Simulation summary

According to PBEsol, hcp Co (biaxial ε∥ = +1.2%, (0001) plane) (remark: doubtful) has an average vF of 3.433 10⁵ m/s. At the PET-OMat-S (machine-learned potential) level, rock-salt SnAs (space group Fm-3m, #225) shows a V/N of 24.3 A^3/atom. At the optB86b-vdW level, orthorhombic AlSc5Y2N8 (space group C222, #21) shows a formation energy from the elements of -1.89 eV atom⁻¹. At the MACE-MPA-0 (machine-learned potential) level, RuCoVSi6 (space group I4mm) shows a lowest zone-centre optic mode frequency (negative when imaginary) of 125.8 cm⁻¹. At the r2SCAN level, orthorhombic Hf2FeNaO6 (space group Amm2, #38) (remark: not the ground state) shows a V/N of 13.7 A^3/atom. According to optB86b-vdW, trigonal Sn2CuCo (space group P-3m1, #164) (biaxial ε∥ = -1.6%, (11-20) plane) has a V/N of 17.4 A^3/atom. At the PET-OMat-S (machine-learned potential) level, orthorhombic VMnO4 (space group Cmmm, #65) (biaxial ε∥ = -2%, (001) plane) shows a V/N of 9.8 A^3/atom. According to HSE06, double perovskite Cs2AgAsCl6 (space group Fm-3m) has a calculated band gap Eg of 2.23 eV. At the PBE level, trigonal YLuO3 (space group P3m1, #156) shows a V/N of 13.4 A^3/atom. At the r2SCAN level, lonsdaleite Ge shows a lowest zone-centre optic mode frequency (negative when imaginary) of 56.69 cm⁻¹. At the PBEsol level, tetragonal Nb2ScKO6 (space group I-42m, #121) shows a V/N of 12.0 A^3/atom. At the BLYP+D4 level, stishovite (SiO2) (space group P42/mnm) shows a V/N of 7.9 A^3/atom. When it is measured, the volume is 7.75 Å³/atom (diffraction). According to HSE06, Pb2FeNbO6 (space group Fm-3m) (spins ferromagnetic) has a largest on-site spin moment of 0.848 μB. Experiment gives PbFe0.5Nb0.5O3 (alloy, rhombohedral perovskite, R3) an ordered moment of 0.8 μB (polycrystal, for Fe, 77 K, neutron diffraction). At the PBE+D3(BJ) level, tetragonal AlCuO2 (space group P4/mmm, #123) shows a D_calc of 4.847 g/cm^3, an average nearest-neighbor distance ⟨dNN⟩ of 1.958 Å, a lattice parameter a of 3.610 Å, a c lattice constant of 3.221 Å and an average of the 4 shortest interatomic distances from the Al site of 1.805 Å. When AlCuO2 (delafossite, R-3m) is measured, the density is 5.06 g/cm³. At the r2SCAN+SOC level, cubic PbCdNa2 (space group F-43m, #216) shows a density of states within about 0.2 eV of the Fermi energy of 0.116 states/eV per atom. According to PW91, monoclinic Pb4SSe2Te (space group Pm, #6) has an electron effective mass m* of 0.33 m_e.